Calculated properties

Cs5F4Cl in C2/m | DD-r²SCANH | calculated smallest direct gap: 8.899 eV
Mn<sub>3</sub>S<sub>2</sub>Te<sub>2</sub>Zn in Pm, no. 6, +3.6% shear deformation between [001] and [010] | HSE06 | calculated band gap: 2.15 eV
Nb<sub>5</sub>Ru<sub>3</sub> in P4/mmm, no. 123 | PBEsol (remark: doubtful: the cell is unstable against strain in DFT) | elastic constant C11: 245.1 GPa | elastic constant C12: 271.0 GPa | elastic constant C13: 198.4 GPa | elastic constant C33: 303.8 GPa | elastic constant C44: 69.83 GPa
Sr2Sb in I4/mmm | MACE-MPA-0 (machine-learned potential) | volume: 37.8 Å³ per atom [expt.: volume 36.29 Å³/atom (diffraction)]
MgO<sub>6</sub>Sc<sub>2</sub>Si in I4/m, no. 87 | HSE06 | calculated band gap: 4.50 eV
CsNO<sub>3</sub> (cesium nitrate) in Pmmn, no. 59, +2% equibiaxial strain in (100) | SOGGA | static dielectric constant: 7.0 [expt.: unstrained CsNO3 (P31): static permittivity 9.4 (in the basal plane, 298 K, at 0.5 MHz)]
CuAl2-type Ta2Ni in I4/mcm, +1.5% biaxial strain in the (001) plane | r²SCAN (remark: without LO-TO splitting) | highest zone-center phonon frequency: 353 cm⁻¹
AlAu<sub>2</sub>Ta in P6<sub>3</sub>/mmc, no. 194, constrained to the ZrAu<sub>2</sub>Al lattice | r²SCAN | density of states within about 0.2 eV of the Fermi level: 0.519 states/eV per atom